When Pt5AlP in P4/mmm is calculated with PBEsol, the calculated density is 16.60 g cm⁻³, the avg. NN distance r_NN is 2.522 Å, the lattice parameter a is 3.901 Å, the length of lattice vector c is 6.793 Å and the average distance from the Al site to its 12 nearest neighbors is 2.759 Å. In experiments on it, a = 3.898, c = 6.806 Å (tetragonal 1-5-1 layered structure, 300 K, synchrotron powder XRD).
When ordered Sc₀.₅Al₀.₅N in P-4m2, no. 115 is calculated with PBEsol on HSE06 bands + spin-orbit coupling, the hole mobility at 300 K averaged over x, y and z is 50.92 cm²/Vs, the mobility of holes parallel to the basal plane at T = 300 K is 29.38 cm²/Vs and the average hole mobility in the strained plane at 300 K is 29.38 cm²/Vs.
We ran PBEsol on zinc-blende AlP in F-43m, no. 216 ((001)-plane biaxial strain: -1.5%) and found that its calculated density is 2.391 g cm⁻³, its avg. NN distance r_NN is 2.356 Å, its shortest Al nearest-neighbour distance is 2.356 Å, its d_max from Al to its first coordination shell is 2.356 Å and its out-of-plane strain normal to (001) is 1.517 %. As measured, unstrained AlP (cubic, F-43m) has a density of 2.4 g/cm³ (300 K).
When YGaN2 in P-4m2 (-0.75% biaxial strain in the (110) plane) is calculated with PBE, the m_e* is 0.22 m_e.
We ran PBEsol on rutile SnO2 in P42/mnm (at 1.5 GPa) and found that its atomic volume is 12 Å3/atom. Experimentally, SnO2 (P42/mnm) at ambient pressure has a volume of 11.92 Å³/atom (diffraction).
When C in Fd-3m, no. 227 is calculated with PBEsol, the static k value is 6. When it is measured, the static permittivity is 5.5 (diamond, 298 K).
When LiGaO₂ in I4₁/amd, no. 141 is calculated with rev-vdW-DF2, the atomic volume is 9 Å3/atom. In the lab, LiGaO2 (Pna21) shows a volume of 10.75 Å³/atom (diffraction).
We ran rev-vdW-DF2 on AlBNAs in R3m (at 6 GPa) and found that its atomic volume is 12 Å3/atom.